Calculated properties

Formula & Space group & System & lab value & Theory & Remark & Result \\
\hline
InNaO2 & R3m, rhombohedral & - & InNaO2 (rhombohedral delafossite, R-3m): band gap = 3.9 eV (powder, diffuse reflectance spectroscopy) & HSEsol & - & calculated E_g^dir 3.467 eV \\
Zn3Be2S4Se & I-4m2, tetragonal & - & - & HSE06 & - & m_e* 0.26 m₀ \\
A15 IrV3 & Pm-3n, cubic & (111) plane strained biaxially by +1.2% & - & PET-OMAD-S (machine-learned potential) & - & strain energy 4.582 meV atom⁻¹; average in-plane stress (tensile positive) 4.624 GPa \\
AuZrBr6 & P-1, triclinic & - & - & HSE06+D3(BJ) & - & calculated energy band gap 0.00 eV \\
chalcopyrite GaAgS2 & - & - & band gap = 2.7 eV & B1WC & - & calculated energy band gap 2.10 eV \\
ScZr2Mg & I-4m2 & - & - & PBEsol & - & atomic volume 21.9 Å³/atom \\
MgB2C2 & Pnnm, orthorhombic & under 10 GPa pressure & - & MN12-L & - & calculated energy band gap 1.59 eV \\
CaLa2SnN & P4/mmm & - & - & revTPSS & - & density of electronic states g(E) within roughly 0.2 eV on either side of the Fermi level 0.456 states/eV per atom \\
MgHf2Sn & P4/mmm & - & - & PBEsol & - & C13 74.47 GPa; C33 142.9 GPa; C44 79.75 GPa; Hill-averaged Poisson ratio 0.272; longitudinal wave velocity of the polycrystalline aggregate 4.105 km s⁻¹; shear sound speed (polycrystalline) 2.296 km s⁻¹ \\
RbZnSb & F-43m & - & - & r2SCAN+D3(BJ) & - & atomic volume 30.1 Å³/atom \\
NiMgP & P4/nmm, tetragonal & - & - & HSE06 & - & bulk modulus 116 GPa \\
AlInBP3 & P3m1, trigonal & - & - & PBEsol & - & atomic volume 18.9 Å³/atom \\
hcp Ru & - & +3% uniaxial deformation along [0001], cell otherwise fixed & - & HSE06 & - & density of electronic states g(E) within roughly 0.2 eV on either side of the Fermi level 0.660 states/eV per atom; Fermi velocity averaged over the Fermi surface 7.970 10⁵ m/s; σ (uniaxial, tension positive) 19.93 GPa \\
ThCr2Si2-type Co2LaP2 & I4/mmm, tetragonal & under 4 GPa pressure & Co2LaP2 (tetragonal, I4/mmm) at ambient pressure: ordered moment = 0.4 μB (for Co) & r²SCAN & - & density of electronic states g(E) within roughly 0.2 eV on either side of the Fermi level 0.576 states/eV per atom; spin polarization near the Fermi level 23.20 %; largest on-site spin moment 0.670 μB \\
Re4S4TeSe3 & R3m, rhombohedral & - & - & MACE-MPA-0 (machine-learned potential) & - & atomic volume 20.0 Å³/atom \\
CdMnCr4Se8 & F-43m & - & - & MACE-MPA-0 (machine-learned potential) & - & lowest optical phonon frequency at Γ (imaginary shown as negative) 74.55 cm⁻¹ \\
SrNbSbO6 & P312 & - & - & PET-OMat-S+D3(BJ) (machine-learned potential) & - & bulk modulus 92 GPa \\
PdFe2 & Cmmm, orthorhombic & - & - & MACE-MPA-0 (machine-learned potential) & without LO-TO splitting & highest optical phonon frequency at Γ 197 cm⁻¹ \\
AlSn2Mn3 & Cmmm, orthorhombic & - & - & r²SCAN & not the ground state & formation energy per atom 0.02 eV per atom \\
AlGa2P2As & P-3m1, trigonal & - & - & GFN1-xTB (tight binding) & without LO-TO splitting & highest optical phonon frequency at Γ 234 cm⁻¹ \\
PtNiBr6 & R-3, rhombohedral & - & - & HSE06 & not the ground state; without LO-TO splitting & highest optical phonon frequency at Γ 224 cm⁻¹ \\
GaInLi2Te4 & I-4, tetragonal & - & - & SCAN+rVV10 & - & atomic volume 31.0 Å³/atom \\
Al3NiPtRh & P3m1, trigonal & (0001) plane strained biaxially by -4.5% & - & r²SCAN & - & calculated energy band gap 0.00 eV \\
K2Na2OSe & P4mm & -0.8% biaxial strain in the (100) plane & - & r²SCAN & without LO-TO splitting & highest optical phonon frequency at Γ 267 cm⁻¹ \\